Q: What does HSE06 give for CaGe₂O₇Zr in C2, No. 5?
A: The computed E_g^dir is 6.00 eV and the bandgap calculated with spin–orbit coupling (SOC) is 6.00 eV.

Task: estimate the HSE06 result for O'3-NaNiO2 in C2/m.
Answer: computed E_g^dir 2.54 eV

Task: estimate the HSE06 result for Na2Sc2NpSe6 in C2/m.
Answer: computed E_g^dir 2.41 eV

Task: estimate the HSE06 result for C₇H₈N₄S in P2₁, No. 4.
Answer: computed E_g^dir 3.77 eV and bandgap calculated with spin–orbit coupling (SOC) 3.44 eV

Q: What does HSE06 give for BiCaNO₅ in Imm2, No. 44?
A: The computed E_g^dir is 3.81 eV, the bandgap calculated with spin–orbit coupling (SOC) is 3.44 eV and the computed smallest direct gap including spin–orbit coupling (SOC) is 3.66 eV.

Task: estimate the r²SCAN+rVV10 result for C₄H₁₂N₄O₇Zn in P1̄, No. 2.
Answer: computed E_g^dir 3.84 eV

Q: What does HSE06 give for Ba3CdSi2O8 in P-3m1?
A: The computed E_g^dir is 5.70 eV and the bandgap calculated with spin–orbit coupling (SOC) is 5.56 eV.

Q: What does GW (G₀W₀@r²SCAN) give for Ba₂O₃Zn in C2/c, No. 15?
A: The computed E_g^dir is 4.87 eV, the quasiparticle residue at the top of the valence band is 0.76, the CBM quasiparticle weight Z is 0.83, the bandgap calculated with spin–orbit coupling (SOC) is 4.87 eV and the computed smallest direct gap including spin–orbit coupling (SOC) is 4.87 eV.

Q: What does r²SCAN give for Ac₂CsO₅Pt in P4/mbm, No. 127?
A: The computed E_g^dir is 0.20 eV and the bandgap calculated with spin–orbit coupling (SOC) is 0.24 eV.

Q: What does HSE06 give for Ca₃I₈Na₂ in C2/m, No. 12?
A: The computed E_g^dir is 4.89 eV, the bandgap calculated with spin–orbit coupling (SOC) is 4.54 eV and the computed smallest direct gap including spin–orbit coupling (SOC) is 4.56 eV.

Task: estimate the HSE06 result for CeI₆K₂ in R3̄, No. 148.
Answer: computed E_g^dir 2.06 eV, bandgap calculated with spin–orbit coupling (SOC) 1.73 eV and computed smallest direct gap including spin–orbit coupling (SOC) 1.88 eV

Q: What does HSE06 give for AmH₄Mg in Cmc2₁, No. 36?
A: The computed E_g^dir is 0.98 eV.

Task: estimate the HSE06 result for Pt₄Sb₄Ti₂Zr in I4̄2m, No. 121.
Answer: computed E_g^dir 1.90 eV, bandgap calculated with spin–orbit coupling (SOC) 1.41 eV and computed smallest direct gap including spin–orbit coupling (SOC) 1.77 eV

Q: What does r²SCAN give for ZnWO₄ (zinc tungstate) in P2₁/c, No. 14?
A: The computed E_g^dir is 1.09 eV and the bandgap calculated with spin–orbit coupling (SOC) is 1.08 eV.

Q: What does r²SCAN+U+rVV10 give for PaTiI6 in P-31m?
A: The computed E_g^dir is 1.08 eV and the bandgap calculated with spin–orbit coupling (SOC) is 0.86 eV.

Task: estimate the HSE06 result for YMnO₃ (YMO) in P2₁/m, No. 11.
Answer: computed E_g^dir 3.67 eV
Experiment gives YMnO3 (P63cm) an optical gap of 1.35 eV (powder, absorption edge).

Task: estimate the HSE06 result for C32H28N2O6S2 in P-1.
Answer: computed E_g^dir 3.12 eV and bandgap calculated with spin–orbit coupling (SOC) 3.10 eV

Q: What does HSE06 give for C₁₁H₁₁N₃O₂S in P1̄, No. 2?
A: The computed E_g^dir is 4.35 eV and the bandgap calculated with spin–orbit coupling (SOC) is 4.24 eV.

Q: What does HSE06 give for C₄H₈Br₂O₂Zn in P2₁/c, No. 14?
A: The computed E_g^dir is 5.94 eV and the bandgap calculated with spin–orbit coupling (SOC) is 5.84 eV.

Task: estimate the HSE06 result for C₁₄H₈Cl₂N₂O in P1̄, No. 2.
Answer: computed E_g^dir 4.14 eV and bandgap calculated with spin–orbit coupling (SOC) 3.97 eV

Task: estimate the HSE06 result for Ag₃FS in R3, No. 146.
Answer: computed E_g^dir 1.67 eV and bandgap calculated with spin–orbit coupling (SOC) 1.43 eV

Task: estimate the HSE06 result for LiUO₂(PO₄) (lithium uranyl phosphate) in P1̄, No. 2.
Answer: computed E_g^dir 4.27 eV, bandgap calculated with spin–orbit coupling (SOC) 4.02 eV and computed smallest direct gap including spin–orbit coupling (SOC) 4.04 eV

Task: estimate the HSE06 result for Ag₂F₆HgLi₂ in C2/m, No. 12.
Answer: computed E_g^dir 2.59 eV, bandgap calculated with spin–orbit coupling (SOC) 2.46 eV and computed smallest direct gap including spin–orbit coupling (SOC) 2.53 eV

Task: estimate the HSE06 result for CsO₄PaRb₂ in C2/m, No. 12.
Answer: computed E_g^dir 4.28 eV, bandgap calculated with spin–orbit coupling (SOC) 4.09 eV and computed smallest direct gap including spin–orbit coupling (SOC) 4.14 eV